Simulation summary

Task: estimate the HSE06@PBE result for monoclinic Ge1 O6 Si1 Zr1 in P2 (5 GPa).
Answer: calculated min. direct gap 6.633 eV

Q: What does r²SCAN give for cubic Al1 Ba2 O6 Os1 in Fm-3m (remark: not the ground state)?
A: The heat of formation is -2.5 eV/atom.

Task: estimate the PBEsol result for monoclinic Pb3 Ru2 S7 in C2/m (1 GPa).
Answer: density of states within about 0.4 eV of the Fermi energy 0.494 states/eV per atom

Q: What does PBEsol give for hexagonal Mg2 O8 Pd3 in P6_3mc (remark: doubtful: the k-points may have missed a band edge, or a crossing of bands)?
A: The harmonic mean of the directional hole effective masses is 3.829 mₑ.

Task: estimate the PBE result for monoclinic Cd4 Se3 Te3 Zn2 in Cm (-2.4% uniaxial deformation along [010]).
Answer: longest Zn–X distance (X = first-shell neighbor) 2.683 Å and ⟨ε⊥⟩ 0.738 %

Q: What does PET-OMat-S (machine-learned potential) give for orthorhombic ordered Hf0.5Ti0.5Si in Pmc2_1 ((001) in-plane biaxial strain of +1.5%)?
A: The volume is 16 Å³ per atom.

Task: estimate the PBEsol result for cubic Br3 Ga1 La3 in Pm-3m (remark: doubtful: it includes the strain energy of another functional's geometry).
Answer: heat of formation -1.5 eV/atom

Task: estimate the PBEsol result for hexagonal As3 Ca5 H1 in P6_3/mcm ((0001) in-plane biaxial strain of +2%) (remark: doubtful).
Answer: effective mass of electrons 0.93 mₑ

Q: What does PBEsol give for trigonal Al2 N1 P1 in P3m1 (+2% (0001) biaxial strain, out-of-plane dimension fixed)?
A: The lowest zone-center optical phonon frequency (negative if imaginary) is 147.7 1/cm.

Task: estimate the PET-OMAD-S (machine-learned potential) result for tetragonal N5 Sc4 Y1 in I4/mmm (remark: without LO-TO splitting).
Answer: highest Γ-point phonon frequency 650 1/cm

Q: What does PET-OMat-S (machine-learned potential) give for trigonal Cd1 Cu2 O3 in P3m1?
A: The C44 is 8.49 GPa, the νH is 0.435, the polycrystalline longitudinal sound velocity is 4.647 km/s, the transverse sound velocity vt of the polycrystalline aggregate is 1.575 km/s and the ΘD (elastic) is 225.6 K.

Task: estimate the Stillinger-Weber (force field) result for trigonal ordered Cd0.5Zn0.5S in P3m1 (P3m1-type order, 50% pairs of dissimilar atoms).
Answer: volume 22 Å³ per atom

Task: estimate the MACE-MPA-0 (machine-learned potential) result for orthorhombic O4 Ta1 Tl1 in Cmc2_1 ((001) in-plane biaxial strain of -0.8%).
Answer: energy relative to the unstrained structure 1.218 meV atom⁻¹ and mean in-plane stress σ∥ (positive = tensile) -1.686 GPa

Task: estimate the PBE+U result for tetragonal BaTiO3 in P4mm (same cell size and shape as PbTiO3).
Answer: calculated min. direct gap 2.996 eV
Measurements on unstrained BaTiO3 (P4mm) find a smallest direct gap of 3.05 eV (298 K, optical absorption).

Task: estimate the PBEsol result for monoclinic Ge1 N4 Si2 in P2_1/m.
Answer: effective mass of electrons 0.43 mₑ

Task: estimate the LDA result for trigonal C1 Ge2 in P-3m1.
Answer: density of states within about 0.2 eV of the Fermi energy 0.261 states/eV per atom

Task: estimate the Buckingham (force field) result for rutile (TiO2) (+1% uniaxial deformation along [001]) (remark: without LO-TO splitting).
Answer: highest Γ-point phonon frequency 869 1/cm
In the lab, unstrained TiO2 (rutile, P42/mnm) shows a highest zone-centre phonon of 826 cm⁻¹ (single crystal, B2g mode).

Task: estimate the MACE-MPA-0 (machine-learned potential) result for SnSi3C2Ge2 in Pmm2 (remark: doubtful: it relaxed to a cell whose proportions differ from the given one's by over 8%).
Answer: isotropic shear modulus μ (Hill approximation) 26.63 GPa, Young's modulus E in the Hill approximation 72.57 GPa, νH 0.362, polycrystalline longitudinal sound velocity 5.144 km/s, transverse sound velocity vt of the polycrystalline aggregate 2.389 km/s and ΘD (elastic) 314.3 K

Task: estimate the AM05 result for fcc YH3 (+2.4% (001) biaxial strain, out-of-plane dimension fixed) (remark: doubtful).
Answer: density of states within about 0.2 eV of the Fermi energy 0.092 states/eV per atom

Task: estimate the SevenNet-0 (machine-learned potential) result for rhombohedral Al1 In1 Se3 in R-3 (remark: without LO-TO splitting).
Answer: highest Γ-point phonon frequency 274 1/cm

Task: estimate the r2SCAN+rVV10 result for orthorhombic Bi1 Ca2 O6 Ta1 in Pmm2.
Answer: effective mass of electrons 2.16 mₑ

Q: What does GFN1-xTB (tight binding) give for orthorhombic ordered InP0.25As0.75 in Cmmm?
A: The isotropic shear modulus μ (Hill approximation) is 33.30 GPa and the Young's modulus E in the Hill approximation is 89.52 GPa.

Q: What does GW (G0W0@LDA) give for InScN2 in P3m1 (-1% uniaxial strain along [1-100])?
A: The calculated min. direct gap is 2.282 eV.

Q: What does LDA give for orthorhombic C1 Te1 Zn3 in Pmmm?
A: The calculated band-gap energy is 0.0 eV.

Task: estimate the MACE-MPA-0 (machine-learned potential) result for cubic In3 N4 Zr1 in Pm-3m.
Answer: polycrystalline longitudinal sound velocity 5.687 km/s, transverse sound velocity vt of the polycrystalline aggregate 2.994 km/s and ΘD (elastic) 422.4 K

Task: estimate the PET-OMat-S (machine-learned potential) result for hexagonal Re1 S2 Te2 Zr1 in P-6m2 (remark: doubtful: it includes the strain energy of another functional's geometry).
Answer: heat of formation -0.6 eV/atom

Q: What does r²SCAN give for monoclinic ordered Ta0.5Nb0.5N in C2/m (-2.4% axial strain along [100] at fixed cross-section)?
A: The average nearest-neighbor distance ⟨dNN⟩ is 2.126 Å, the d_min(N–first shell) is 2.055 Å and the longest N–X distance (X = first-shell neighbor) is 2.356 Å.

Task: estimate the LDA result for orthorhombic Au3 Cu3 Sb2 in Pmm2.
Answer: volume 17 Å³ per atom

Q: What does PBEsol give for In3Al2GaN3As3 in Cm?
A: The calculated density is 5.420 g/cm³, the average nearest-neighbor distance ⟨dNN⟩ is 2.106 Å, the cell length a is 6.502 Å, the cell length b is 11.27 Å, the lattice parameter c is 6.515 Å and the conventional unit cell angle β is 109.4 degrees.

Q: What does HSE06@PBE give for trigonal Lu2 O2 S1 in P-3m1?
A: The calculated band-gap energy is 4.1 eV.
As measured, it has an optical gap of 4.48 eV (at an unstated temperature, by diffuse reflectance, on a powder).

Task: estimate the PBE+D3 result for tetragonal ordered Mg0.25Hg0.25Zn0.5Te in P-4m2.
Answer: volume 32 Å³ per atom

Q: What does PET-OMAD-S (machine-learned potential) give for triclinic Ge1 N4 O2 Si2 Ti1 in P1?
A: The volume is 13 Å³ per atom.